First-principles data

compound; space group; system; theory; remark; result; measured
InAl₃N₂As₂; P3m1; +1.2% shear, axes [1-100] and [11-20]; GGA-PBEsol; -; "mean density of states in a window of roughly ±0.2 eV centred on E_F 0.087 states/eV per atom; strain energy 0.313 meV per atom; stress in shear 0.443 GPa"; -
ordered LaAs₀.₅Sb₀.₅; P4/mmm; -; TM; -; enthalpy of formation -1.4 eV per atom; -
SbSO; I4/mmm; -; HSE06; -; volume 17 Å3/atom; -
TeAsBr; P6₃mc; -; r2SCAN+D3(BJ); -; electron band mass 0.25 m_0; -
HfAuCuZn; F-43m; -; HSEsol; without LO-TO splitting; ω_max(Γ) 160 cm⁻¹; -
Se (selenium); Cmcm; -; rev-vdW-DF2; -; volume 29 Å3/atom; Se (P21/c): volume 30.13 Å³/atom (diffraction)
Co₄AlIn₂Ge; Pmmm; -; GAM; -; "mean density of states in a window of roughly ±0.2 eV centred on E_F 0.606 states/eV per atom; electron spin polarization in an energy window around E_F -7.01 %; maximum spin magnetic moment on a single atom 0.724 Bohr magnetons"; -
LaMoO₄; C2/c; -; PBEsol+U; -; maximum spin magnetic moment on a single atom 0.869 Bohr magnetons; -